First-principles data

Crystal  Space group  System  observed  Functional  Remark  Result
copper gallium chloride (CuGaCl4)  I-4, No. 82  -  -  MACE-MPA-0 (machine-learned potential)  -  isotropic shear modulus μ (Hill approximation) 4.69 GPa; E_Hill 11.43 GPa; C11 11.73 GPa; C12 0.78 GPa; C13 6.48 GPa; C33 14.98 GPa
cadmium platinum arsenide (CdPt5As)  P4/mmm, No. 123  at the lattice parameters of CdPt5P  -  DFT (PBEsol)  -  lowest zone-centre optic mode frequency (negative when imaginary) 76.17 1/cm
PtAu2Cu intermetallic  Cmmm, No. 65  -  -  HSE06 hybrid DFT  -  calculated band gap 0.0 eV
yttrium ruthenium iridium silicide (YRuIrSi2)  I-4m2, No. 119  -  -  DFT (PBEsol)  -  ρ(300 K) 11 μΩ-cm
Li3As (lithium arsenide)  P63/mmc, No. 194  -  volume 16.27 Å³/atom (diffraction)  DFT (PBEsol)  -  volume per atom 16 Å³ per atom
antiperovskite Ca3SnO  Pm-3m  -4.5% uniaxial strain along [111]  unstrained Ca3SnO (Pm-3m): volume 22.59 Å³/atom (diffraction)  r²SCAN0  -  volume per atom 22 Å³ per atom
FeV  Pm-3m  -2% biaxial strain in the (001) plane  unstrained FeV (CsCl type, ordered, Pm-3m): ordered moment 1.14 μB (for Fe, approximate, derived from sublattice moments of 80% ordered sample)  rSCAN  doubtful  mean density of states in a window of roughly ±0.2 eV centred on EF 0.930 states/eV per atom; ⟨vF⟩ 3.627 10⁵ m/s; spin polarization near EF 26.96 %; highest spin magnetic moment among all atomic sites 2.229 Bohr magnetons; strain energy Es 6.518 meV atom⁻¹; average in-plane stress (tensile positive) -4.614 GPa
ordered Mg0.6Zn0.4S0.6Se0.4  R3m, No. 160  under an applied pressure of 3 GPa  -  DFT (PBEsol)  -  volume per atom 22 Å³ per atom